Simulation summary

Cs₂SnI₆ double perovskite, (110) in-plane biaxial strain of +1%
functional: HSE06@PBE
calculated band gap: 1.0 eV

Ta₂O₅ (space group Cmmm)
functional: r²SCAN
calculated band gap: 2.7 eV
experimental value: Ta2O5 (Amm2): band gap 4.0 eV (powder, diffuse reflectance)

CaHBr, sheet
functional: PBE0@PBE
calculated band gap: 6.2 eV

Sr₂TiN₂F₂ (space group I4/mmm), at 10 GPa
functional: GLLB-SC
calculated band gap: 1.3 eV

ordered Sn₀.₂₅Ge₀.₇₅Se (space group Pm), +2% strain along the [100] axis, no transverse cell relaxation
functional: HSE06@PBE
calculated band gap: 1.2 eV

WCo2Al (space group Fm-3m), spins alternating (001) planes
functional: SCAN
calculated band gap: 0.0 eV

MnO (space group Pmc2₁)
functional: r2SCAN0
calculated band gap: 3.1 eV
experimental value: MnO (manganosite, Fm-3m): band gap 3.6 eV

ordered W₀.₅Mo₀.₅S₂ (space group P-3m1), (0001) in-plane biaxial strain of +0.5%
functional: LDA
calculated band gap: 0.7 eV
experimental value: unstrained W0.5Mo0.5S2 (alloy, P63/mmc): band gap 1.4 eV (photoluminescence at ambient conditions)